Within GFN1-xTB (tight binding), As2Ga5P2Sb (I-4m2, #119) (biaxial ε_∥ = +1.2%, (001) plane) is found to have an energy relative to the unstrained cell of 1.884 meV/atom and a mean in-plane stress, positive in tension of 1.013 GPa.
Within PBEsol, Li3TaSe2Te2 (Cc) is found to have an energy relative to the Cmm2 order of 1.153 meV/atom.
GeMoSi3W (Amm2, #38) was studied in CHGNet 0.3.0 (machine-learned potential), where its volume equals 14.1 Å³ per atom.
Within LDA, PtCu3As2 (P-4m2) is found to have a density of states within about 0.2 eV of the Fermi level of 0.377 states/eV per atom.
BeBi3PS4 (P-43m) was studied in PBE (remark: doubtful), where its mean electronic relative permittivity equals 19.79.
NaCl-type ytterbium monosulfide was studied in HSE06+SOC, where its calculated smallest direct gap equals 0.499 eV.
mercury chromium sulfide (Fd-3m, #227) was studied in r2SCAN, where its largest spin moment on one atom equals 3.033 μB. In the lab, HgCr2S4 (Fd-3m) shows an ordered moment of 2.71 μB (for Cr, 4.2 K).
Within PBEsol, Ba2O6SnTi (Pmm2, #25) is found to have a longest distance from Sn to its first shell of neighbours of 2.086 Å.
Within SevenNet-0 (machine-learned potential), Y2InGaO6 (P-6m2) (-0.5% biaxial strain in the (10-10) plane) is found to have an energy relative to the unstrained cell of 0.426 meV/atom and a mean in-plane stress, positive in tension of -0.995 GPa.
Li2FeO3 (Cmc21) was studied in PET-OMat-S (machine-learned potential), where its shear modulus (Hill average) equals 22.08 GPa, its Young's modulus (Hill average) equals 59.48 GPa, its Poisson's ratio (Hill average) equals 0.347, its longitudinal speed of sound in a polycrystal equals 5.674 km/s, its transverse speed of sound in a polycrystal equals 2.748 km/s and its elastic Debye temperature equals 411.7 K.
Within PBEsol, In2O6Zn3 (R3m, #160) is found to have a formation energy of -1.50 eV per atom.
An ultrathin sheet of GaInSe2 was studied in PET-MAD-S 1.6+D3(BJ) (machine-learned potential), where its lowest optical phonon at the zone centre (negative if imaginary) equals 43.17 cm⁻¹.
CoFe3Ni (Fmm2, #42) was studied in PET-OMat-S (machine-learned potential), where its bulk modulus equals 170 GPa.
Nb2AsP (Imm2) was studied in PBE, where its longest distance from As to its first shell of neighbours equals 2.647 Å.
Within PBEsol, Ag2Au3In2Sn3 (Pm, #6) is found to have a volume of 22.0 Å³ per atom.
Within PBE+D3(BJ), FPTa (P3m1, #156) (under uniaxial strain of +2% in the [1-100] direction) is found to have a lattice constant a of 3.284 Å, a lattice constant c of 5.400 Å, a density of 7.694 g/cm³, a mean distance to the nearest neighbour of 2.328 Å, a shortest distance from P to its first shell of neighbours of 2.435 Å and a longest distance from P to its first shell of neighbours of 2.437 Å.
NaCl-type lithium iodide was studied in HSE06@PBE, where its calculated band gap equals 5.29 eV. As measured, it has a band gap of 6.4 eV.
Within PBE, HfN3Zr2 (P2/m, #10) is found to have a formation energy of -1.76 eV per atom.
Sr2PbMnO6 (P-3m1) was studied in CHGNet 0.3.0 (machine-learned potential) (remark: not the ground state), where its lowest optical phonon at the zone centre (negative if imaginary) equals -94.42 cm⁻¹.
Within r2SCAN, RhZr2 (I4/mcm, #140) is found to have a formation energy of -0.60 eV per atom.
Within PBE, Fe2LaO6Sb (R32, #155) (remark: doubtful: it includes the strain energy of another functional's geometry) is found to have a formation energy of -1.83 eV per atom.
Within PBEsol, CrSO6 (I4/mmm) (at 7.5 GPa) is found to have a volume of 9.7 Å³ per atom.
Within PBEsol, FeW (Cmmm, #65) (biaxial ε_∥ = -2.4%, (001) plane) is found to have a net magnetic moment of 0.00 μB per atom.
zirconium diselenide (P-3m1, #164) was studied in PBE+D3(BJ), where its volume equals 24.3 Å³ per atom.
Within r2SCAN, MgLa2O4 (I4/mmm) (-0.8% biaxial strain in the (001) plane) is found to have a lattice constant a of 3.857 Å, a lattice constant c of 12.59 Å, a density of 6.490 g/cm³, a mean distance to the nearest neighbour of 2.133 Å, a shortest distance from O to its first shell of neighbours of 1.928 Å and a longest distance from O to its first shell of neighbours of 2.344 Å.
PbTaNb2O6 (Amm2) was studied in LDA, where its volume equals 12.4 Å³ per atom.
Within HSE06, Cd3STe5Zn3 (P3m1, #156) is found to have a calculated band gap of 1.30 eV.
Within r²SCAN+D3(BJ), magnesium tin nitride (P3m1, #156) is found to have a lowest optical phonon at the zone centre (negative if imaginary) of 134.4 cm⁻¹.
Within PBEsol, Hf3ZrO8 (P-42m) (+2% biaxial strain in the (001) plane) (remark: without LO-TO splitting) is found to have a highest zone-center phonon frequency of 685 cm⁻¹.
An ultrathin sheet of Ga2SeTe2 was studied in PBE (remark: without LO-TO splitting), where its highest zone-center phonon frequency equals 219 cm⁻¹.
ZrTi2N3 (Cmcm) was studied in PET-OMat-S (machine-learned potential), where its bulk modulus equals 250 GPa.
Within PET-OMat-S+D3(BJ) (machine-learned potential), LiCaCrF6 (P-31c) (+4.5% shear strain between [1-100] and [0001]) is found to have an energy relative to the unstrained cell of 3.731 meV/atom and a shear stress of 2.107 GPa.